formula & symmetry & system & theory & remark & result & observed \\
\hline
Y$_3$PSb$_2$ & P-3m1, #164 & - & AM05 & without LO-TO splitting & top zone-centre optical mode 264 cm^-1 & - \\
CaMg2Hf9P3 & P-3m1 & - & SCAN & - & DOS within ~0.4 eV of E$_F$ 0.643 states/eV per atom & - \\
Mn$_2$Co$_3$Sn & P-3m1, #164 & - & rMS-RPBEl & - & DOS within ~0.2 eV of E$_F$ 0.456 states/eV per atom; spin polarization near E$_F$ 61.47 %; highest spin moment of any atom 3.192 μB & - \\
TeO$_2$ & C2/c, #15 & - & r2SCAN+D3(BJ) & - & theoretical lowest direct band-gap energy E$_{dir}$ 4.004 eV & TeO2 (alpha-TeO2 (paratellurite), P41212): smallest direct gap 3.79 eV (powder, diffuse reflectance spectroscopy) \\
LuAgSi & P-62m & +3.38% shear strain between [1-100] and [11-20] & DFT (r2SCAN) & - & mean NN distance 2.708 Å; minimum distance from Ag to its nearest neighbors 2.596 Å; maximum distance from Ag to its first-shell neighbors 3.293 Å & - \\
Pd$_2$Si & P6$_3$/mmc, #194 & at 5 GPa & DFT (r2SCAN) & - & mean atomic volume 13.8 Å^3/atom & Pd2Si (P-62m) at ambient pressure: volume 13.94 Å³/atom (diffraction) \\
FeCu$_3$ & I4/mmm, #139 & - & DFT (LDA) & - & net spin moment 0.68 μ_B/atom & - \\
Zn$_3$STe$_2$ & P3m1, #156 & -0.5% uniaxial strain along [1-100] & hybrid DFT (HSE06) & - & electron band mass 0.18 m_0 & - \\
Mo$_8$Cr & I4/mmm, #139 & +2% biaxial strain in the (001) plane & r2SCAN+rVV10 & - & mean atomic volume 15.5 Å^3/atom & - \\
CH6BF4N3 & R3m & at 1 GPa & HSE06+D3 & doubtful: the pseudopotential, basis or grid may have caused an error & unit-cell parameter a 7.326 Å; lattice parameter c 8.211 Å; crystal density 1.917 g/cm^3; change in cell volume -5.265 % & CH6BF4N3 (R3m) at ambient pressure: a = 7.452, c = 9.105 Å (diffraction) \\
CuPt-ordered InGaAs$_2$ & R3m, #160 & - & hybrid DFT (HSE06) & - & theoretical band gap 0.48 eV & Ga0.5In0.5As (alloy): band gap 0.8 eV (polycrystal, 100 K, direct, n = 5e16 to 2.5e18 cm-3, photoconductivity) \\
cotunnite HfO$_2$ & Pnma, #62 & - & PET-MAD-S 1.6 (machine-learned potential) & - & mean atomic volume 9.9 Å^3/atom & HfO2 (P21/c): volume 11.53 Å³/atom (diffraction) \\
Ni$_6$BBi$_2$ & Fm-3m, #225 & - & PET-OMat-S (machine-learned potential) & - & mean atomic volume 13.3 Å^3/atom & - \\
TiNbMo$_3$Al$_3$ & Pmm2, #25 & +4.5% shear strain between [100] and [001] & v2-sregTM & - & DOS within ~0.2 eV of E$_F$ 0.662 states/eV per atom & - \\
SnCd4Se4Te & R3m & - & optPBE-vdW & - & DOS within ~0.2 eV of E$_F$ 0.146 states/eV per atom & - \\
Cs2PbTe2 & Ibam & -2.4% biaxial strain in the (001) plane & hybrid DFT (HSE06) & - & theoretical lowest direct band-gap energy E$_{dir}$ 2.139 eV; strain energy 5.050 meV per atom; direction-averaged in-plane stress σ$_{ip}$ (positive for tension) -0.676 GPa & - \\